DSH predicts that CsInS2 (space group I-4m2) has a calculated energy band gap of 3.51 eV.
r2SCAN0 predicts that AlSeCl7 (space group P1) (2 GPa) has a calculated lowest direct bandgap of 5.055 eV.
GGA-PBEsol predicts that Zr2NbIn (space group P4/mmm) (remark: without LO-TO splitting) has a top zone-centre optical mode of 198 cm⁻¹.
HSE predicts that Ru3Pt (space group Pm-3m) (lattice fixed to that of Fe3Pt) has a calculated energy band gap of 0.00 eV.
HSE gives orthorhombic AgCNS (space group Pnnm) a formation energy from the elements of 0.20 eV atom⁻¹. When AgCNS (C2/c) is measured, the formation enthalpy is 88 kJ/mol (298 K).
r²SCAN predicts that rhombohedral barium titanate (space group R3m) ((10-10) in-plane biaxial strain of +2%) has a lowest optical-branch frequency at the BZ center (negative for an imaginary mode) of 156.0 cm⁻¹, a κl,avg (300 K) of 6.213 W/mK, a phonon thermal conductivity κph in the plane normal to c at 300 K of 6.540 W/mK, a lattice contribution to the c-axis thermal conductivity at 300 K of 5.559 W/mK and an isotopically pure lattice thermal conductivity κ_pure at 300 K, averaged over x, y and z of 6.237 W/mK. Experimentally, unstrained BaTiO3 (P4mm) has a thermal conductivity of 4.8 W/(m K) (250 K), a thermal conductivity of 5.5 W/(m K) (in the basal plane, 300 K, steady state) and a thermal conductivity of 2.7 W/(m K) (single crystal, along c, 295 K, scanning thermal microscopy).
GGA-PBEsol predicts that CdZn5Se6 (space group P3m1) (lattice fixed to that of MgZn5Se6) has a lowest optical-branch frequency at the BZ center (negative for an imaginary mode) of 26.97 cm⁻¹.
LDA (VWN) gives ordered In2S0.5Se0.5 (space group C2/m) a DOS near EF (about ±0.2 eV) of 0.265 states/eV per atom.
r²SCAN gives Pt6MgAl (space group Fm-3m) a formation energy from the elements of -0.68 eV atom⁻¹.
PET-OMat-S (machine-learned potential) gives ordered W0.5Mo0.5Si (space group P21/m) (remark: without LO-TO splitting) a top zone-centre optical mode of 457 cm⁻¹.
r²SCAN predicts that CsGaF4 (space group P4/mmm) has a CBM effective mass of 0.52 m₀.
LDA+U predicts that ordered Mg0.25Cd0.75S0.5Te0.5 (space group Fmm2) has an average volume per atom of 27.9 A^3/atom.